First-principles data

DFT-r2SCAN predicts that LiSrCuF6 (P312) (+2.25% uniaxial strain along [1-100]) has a net spin moment of 0.2 μB per atom.
DFT (LDA) predicts that VGaCo2 (P4/mmm) has a net spin moment of 0.3 μB per atom. As measured, VGaCo2 (Fm-3m) has a saturation moment per atom of 0.48 μB.
GAM gives ScNiCoIn (F-43m) (on the lattice of ScIrCoIn) a net spin moment of 0.3 μB per atom.
DFT-PBEsol predicts that Co2Fe3 (C2/m) (+1.2% biaxial strain in the (001) plane) has a net spin moment of 2.2 μB per atom.
PBEsol+SOC predicts that Sr2Fe2OSe2F2 (I4/mmm) has a net spin moment of 0.9 μB per atom.
LDA (VWN) predicts that NbRhCo4 (F-43m) has a net spin moment of 0.8 μB per atom.
DFT-PBEsol predicts that BaTiMnBi2O (Pmmm) (remark: doubtful: it relaxed to a cell whose proportions differ from the given one's by over 8%) has a net spin moment of 0.5 μB per atom.
DFT (LDA) predicts that ReTiMo2Te8 (Pmm2) has a net spin moment of 0.0 μB per atom.
DFT (LDA) gives cubic Mn3Ga (Fm-3m) a net spin moment of 0.0 μB per atom. In the lab, Mn3Ga (cubic D0_3, Fm-3m) shows a saturation moment per atom of 0.133 μB (film, 300 K, on V-buffered MgO, possible atomic disorder).
DFT (LDA) gives TiCu2 (Fd-3m) a net spin moment of 0.5 μB per atom.
PBEsol+SOC predicts that TaMnRu2 (P4/mmm) has a net spin moment of 1.0 μB per atom.
optB86b-vdW+U gives FrMnBr2Cl (Cmcm) (remark: not the ground state) a net spin moment of 1.0 μB per atom.
DFT-PBEsol predicts that ScRhFeCd (I-4m2) has a net spin moment of 0.4 μB per atom.
DFT-PBEsol gives YVOSe2 (C2/m) (at 2.5 GPa) a net spin moment of 0.4 μB per atom.
WC predicts that Ni5Ag3 (Cmmm) has a net spin moment of 0.3 μB per atom.
BLYP predicts that L10 CoPt has a net spin moment of 1.1 μB per atom. Measurements on it find a net moment of 1.2 μB/atom.